First-principles data

Task: estimate the MACE-MPA-0+D3(BJ) (machine-learned potential) result for In5GaN6 [P3m1].
Answer: atomic volume 15 Å^3/atom

Task: estimate the LDA result for GaP (gallium phosphide).
Answer: atomic volume 20 Å^3/atom
Experiment gives it a volume of 20.24 Å³/atom (diffraction).

Q: What does MACE-MPA-0 (machine-learned potential) give for TaC (tantalum carbide) [P63/mmc] (started as wurtzite)?
A: The shear modulus (VRH average) is 67.85 GPa, the Hill Young's modulus EH is 188.5 GPa and the total energy with respect to the NaCl-type structure is 181.1 meV atom⁻¹.
As measured, TaC (B1, Fm-3m) has a shear modulus of 220 GPa (300 K). As measured, TaC (Fm-3m) has a Young's modulus of 560 GPa.

Q: What does GLLB-SC give for zinc-blende SZn (+3% biaxial strain in the (001) plane)?
A: The calculated band gap is 3.4 eV.
In the lab, unstrained SZn (F-43m) shows a band gap of 3.72 eV (single crystal, 300 K).

Task: estimate the PBEsol result for CrMoO6 (chromium molybdenum oxide) [P4mm] (remark: doubtful: it relaxed to a cell whose proportions differ from the given one's by over 8%; without LO-TO splitting).
Answer: top zone-centre optical mode 1037 cm⁻¹

Task: estimate the PBEsol result for YAlO3 (yttrium aluminum oxide) [Imma].
Answer: d_max from Y to its first coordination shell 2.324 Å

Q: What does LDA give for ordered NiSi0.25Ge0.75 [Pmn21] (+3% uniaxial strain along [001])?
A: The c is 5.806 Å, the density ρ is 7.944 g/cc, the mean NN distance is 2.293 Å, the shortest Ni–neighbor distance in the first coordination shell is 2.246 Å and the ⟨ε⊥⟩ is -0.962 %.

Task: estimate the LDA result for ordered GeTe0.5Se0.5 [Pmc21].
Answer: me* 0.23 m0

Q: What does r2SCAN give for SrMnZnF6 (strontium manganese zinc fluoride) [P-31c]?
A: The largest atomic spin magnetic moment is 4.620 μB.

Task: estimate the HSE06@PBE result for 8H-CSi (started as P63mc (form 1)).
Answer: calculated min. direct gap 3.905 eV
In the lab, CSi (3C, F-43m) shows a smallest direct gap of 6.0 eV (298 K).

Q: What does PBEsol give for ordered Sn0.75Ge0.25O2 [I-42m] (+1.2% biaxial strain in the (001) plane)?
A: The energy relative to the unstrained structure is 3.928 meV atom⁻¹ and the mean in-plane normal stress in the tension-positive convention is 4.789 GPa.

Q: What does MEAM (force field) give for intermetallic MnFe4Co5 [P2/m]?
A: The atomic volume is 12 Å^3/atom.